Simulation summary

At the hybrid DFT (HSE06) level, Bi2CuAgBa2 (P-6m2) shows a lowest optical phonon at the zone centre (negative if imaginary) of 45.66 cm⁻¹.
According to PET-MAD-S 1.6 (machine-learned potential), B3 aluminium antimonide ((001) plane strained biaxially by -2.4%) has a lowest optical phonon at the zone centre (negative if imaginary) of 313.3 cm⁻¹, a mean lattice thermal conductivity at 300 K of 45.33 W/(m K), a lattice thermal conductivity across the c axis at 300 K of 43.65 W/(m K), a lattice thermal conductivity along the c axis at 300 K of 48.70 W/(m K) and a mean lattice thermal conductivity at 300 K with a single isotope of each element of 46.35 W/(m K). Experimentally, unstrained AlSb (F-43m) has a thermal conductivity of 0.6 W/(cm K) (298 K, lattice part) and a thermal conductivity of 57 W/(m K) (300 K, handbook value). Experimentally, unstrained AlSb (zincblende, F-43m) has a thermal conductivity of 0.56 W/(cm K) (300 K).
At the DFT (r2SCAN) level, LaIrSi3 (I4mm) shows a lowest optical phonon at the zone centre (negative if imaginary) of 113.9 cm⁻¹.
According to DFT-PBEsol, Au2KCs3AsP (Pm) ((001) plane strained biaxially by +2%) has a lowest optical phonon at the zone centre (negative if imaginary) of 30.53 cm⁻¹.
At the DFT (r2SCAN) level, zinc-blende gallium monoarsenide (F-43m) (under uniaxial strain of +2.4% in the [111] direction) shows a lowest optical phonon at the zone centre (negative if imaginary) of 254.0 cm⁻¹.
According to DFT (r2SCAN), Al3N2As (I-4m2) has a lowest optical phonon at the zone centre (negative if imaginary) of 148.1 cm⁻¹.
At the DFT-PBEsol level, TiCu4Te4 (I-42m) (at 2 gigapascals) shows a lowest optical phonon at the zone centre (negative if imaginary) of 59.90 cm⁻¹.
According to GAM, SnPbSSe (P2/m) (-1.5% uniaxial deformation along [100], cell otherwise fixed) has a lowest optical phonon at the zone centre (negative if imaginary) of -99.05 cm⁻¹.
At the EAM (force field) level, Cu4PtTa (F-43m) shows a lowest optical phonon at the zone centre (negative if imaginary) of 59.08 cm⁻¹.
At the DFT-PBEsol level, PdPt3 (I4/mmm) shows a lowest optical phonon at the zone centre (negative if imaginary) of 113.5 cm⁻¹.
According to MACE-MPA-0 (machine-learned potential), InGeS (P4/nmm) has a lowest optical phonon at the zone centre (negative if imaginary) of -47.66 cm⁻¹.
At the DFT-PBEsol level, ZnAg2SiS4 (Pmn2_1) shows a lowest optical phonon at the zone centre (negative if imaginary) of 36.20 cm⁻¹, a mean electronic relative permittivity of 6.811 and a long-wavelength refractive index (mean over directions) of 2.610.
According to DFT (r2SCAN), NiGdAs (P6_3/mmc) (using the LaNiAs cell parameters) has a lowest optical phonon at the zone centre (negative if imaginary) of 70.38 cm⁻¹.
According to DFT-PBEsol, HgCdO2 (I-42d) has a lowest optical phonon at the zone centre (negative if imaginary) of 32.90 cm⁻¹.
According to DFT (r2SCAN), L12 Mn3Ge (+2.4% uniaxial deformation along [001], cell otherwise fixed) has a lowest optical phonon at the zone centre (negative if imaginary) of 171.1 cm⁻¹.
At the DFT (r2SCAN) level, BiGa4As3 (P-43m) shows a lowest optical phonon at the zone centre (negative if imaginary) of 58.71 cm⁻¹, a mean lattice thermal conductivity at 300 K of 15.89 W/(m K) and a mean lattice thermal conductivity at 300 K with a single isotope of each element of 16.09 W/(m K).